Simulation summary

According to DFT (PBEsol), SrCaSbI (space group P4/mmm) has a ΔH_f of -1.30 eV per atom.
At the DFT (r2SCAN) level, TiPt2S2Se4 (space group P3m1) (remark: doubtful: it includes the strain energy of another functional's geometry) shows a ΔH_f of -0.73 eV per atom.
At the PET-OMat-S (machine-learned potential) level, CoCuGaAs (space group Pmn21) shows a ΔH_f of -0.10 eV per atom.
According to DFT (PBEsol), TaVO5 (space group Pmc21) has a ΔH_f of -2.46 eV per atom.
According to DFT (PBEsol), In2Ga2As3Sb (space group Amm2) has a ΔH_f of -0.18 eV per atom.
At the DFT (PBE) level, rhombohedral GeTe shows a ΔH_f of -0.09 eV per atom. In the lab, it shows a formation enthalpy of -33.5 kJ/mol.
According to PET-OMat-S (machine-learned potential), Tl3AsSeS2 (space group Cm) has a ΔH_f of -0.32 eV per atom.
According to MACE-MPA-0+D3(BJ) (machine-learned potential), La3YAl4O12 (space group Im-3m) has a ΔH_f of -3.55 eV per atom.
According to r²SCAN+rVV10, jadeite (NaAlSi2O6) (space group C2/c) (remark: doubtful: it includes the strain energy of another functional's geometry) has a ΔH_f of -3.09 eV per atom. When NaAlSi2O6 (C2/c) is measured, the formation enthalpy is -3030.9 kJ/mol, or -3.1413 eV/atom (jadeite, 298 K).
At the vdW-DF-cx level, a two-dimensional crystal of VSnS4 (space group P2/m) (layer count 1) shows a ΔH_f of -0.67 eV per atom.
According to DFT (PBEsol), Mg3Cd (space group Pm-3m) has a ΔH_f of -0.07 eV per atom. In experiments on Mg3Cd (D019, P63/mmc), the formation enthalpy is -22 kJ/mol.
At the PBE+D4 level, In2TeSe (space group R3m) shows a ΔH_f of -0.36 eV per atom.
According to DFT-LDA, W3Re (space group Immm) (remark: doubtful: it includes the strain energy of another functional's geometry) has a ΔH_f of 0.06 eV per atom.
According to PBEsol+D3, Ca2NH (space group P-3m1) (remark: doubtful: it includes the strain energy of another functional's geometry) has a ΔH_f of -0.84 eV per atom.
According to DFT (r2SCAN), ZrVZn (space group Imma) (remark: doubtful: it includes the strain energy of another functional's geometry) has a ΔH_f of -0.13 eV per atom.
According to DFT (PBEsol), Cr3Si-type Nb3Al has a ΔH_f of -0.18 eV per atom. Experimentally, it has a formation enthalpy of -77 kJ/mol, or -0.2 eV/atom (powder, 298 K, Knudsen effusion vapour pressure).
At the DFT (PBE) level, CdZn3Se2STe (space group Cmm2) shows a ΔH_f of -0.61 eV per atom.
According to DFT-LDA, Ru2PtNi (space group Cm) (remark: doubtful: it includes the strain energy of another functional's geometry) has a ΔH_f of 0.06 eV per atom.
At the DFT (PBEsol) level, Hf2MnAs2 (space group Cm) shows a ΔH_f of -0.72 eV per atom.
At the DFT (r2SCAN) level, Ge2SeTe (space group Cm) shows a ΔH_f of -0.09 eV per atom.
According to DFT (PBE), ZrNiAl-type YPdAl has a ΔH_f of -0.88 eV per atom.
According to DFT-LDA, MoFeP (space group Pnma) (remark: doubtful: it includes the strain energy of another functional's geometry) has a ΔH_f of -0.79 eV per atom.
At the DFT (PBE) level, Sc4GaN5 (space group C2/m) (remark: doubtful: it includes the strain energy of another functional's geometry) shows a ΔH_f of -1.56 eV per atom.
According to DFT (PBEsol), AgTlTe (space group Pnma) has a ΔH_f of -0.17 eV per atom. In experiments on it, the formation enthalpy is -64 kJ/mol (at 298 K, by electromotive force measurements).